DFT results

formula; space group; case; expt.; theory; remark; result
MnCu₂Ga; #216; -; -; MACE-MPA-0 (machine-learned potential); -; formation energy from the elements -0.03 eV atom⁻¹
NbMoAl6; P4/mmm; -4.5% uniaxial strain along [001]; -; r²SCAN+SOC; -; "near-Fermi-level density of states (DOS, window half-width ≈ 0.2 eV) 0.427 states/eV per atom; strain energy per atom 24.91 meV/atom; uniaxial tensile stress (negative in compression) -11.99 GPa"
Mg₃Y₃CuSi₂; #189; -; -; r²SCAN-L; -; cell volume per atom 20.9 Å³ per atom
barium monosulfide; #194; -; BaS (Fm-3m): bulk modulus = 55.6 GPa; DFT-PBEsol; -; incompressibility 45 GPa
Fe₂B₃; #63; -; -; MACE-MPA-0 (machine-learned potential); -; formation energy from the elements -0.22 eV atom⁻¹
CsRb₂Au₃Sb₂; #166; -; -; WC; -; incompressibility 20 GPa
LiCd2AlSe4; I-4; -; -; PET-MAD-S 1.6 (machine-learned potential); without LO-TO splitting; highest Γ-point phonon frequency 367 cm^-1
h-BN; P63/mmc; +1.5% uniaxial strain along [1-100]; "unstrained BN (h-BN, P63/mmc): density = 2.27 g/cm³; unstrained BN (hexagonal (h-BN), P63/mmc): a = 2.504, c = 6.66 Å"; r²SCAN+rVV10; -; "a-axis lattice constant 2.528 Å; c-axis lattice parameter 6.540 Å; mass density 2.299 g cm⁻³; average nearest-neighbor distance ⟨d_NN⟩ 1.449 Å; min. N–1NN distance 1.449 Å; maximum distance from N to its first-shell neighbors 1.461 Å"
Ga5N4P; I-4m2; +1% biaxial strain in the (001) plane; -; WC; -; calculated bandgap 0.00 eV
YMnSb2; P4/nmm; -; -; PET-OMat-S (machine-learned potential); -; "G_VRH 33.42 GPa; modulus of elasticity (Hill average) 81.35 GPa; Poisson's ratio (Voigt–Reuss–Hill average) 0.217; longitudinal wave velocity of the polycrystalline aggregate 3.708 km/s; v_t (polycrystal) 2.229 km/s; Debye temperature (elastic) 254.8 K"
LaCe₂Sn₃Bi₆; #12; +2% [010] uniaxial strain; -; HISS; -; calculated bandgap 0.00 eV
PrSCl; P4/nmm; +2.4% shear strain between [110] and [001]; -; TASK; -; calculated bandgap 0.57 eV
Ti₈Ir; #139; -; -; DFT-PBEsol; -; near-Fermi-level density of states (DOS, window half-width ≈ 0.2 eV) 1.703 states/eV per atom
Ca₂AlCrF₁₀; #2; -; -; MACE-MPA-0 (machine-learned potential); -; cell volume per atom 14.3 Å³ per atom
D022 trinickel aluminide; -; -; Ni3Al (Pm-3m): bulk modulus = 170 GPa; DFT (r2SCAN); -; incompressibility 201 GPa
NaAlSi; #129; (001) plane strained biaxially by +1%; unstrained NaAlSi (P4/nmm): volume = 21.03 Å³/atom (diffraction); PET-OMat-S (machine-learned potential); -; cell volume per atom 21.3 Å³ per atom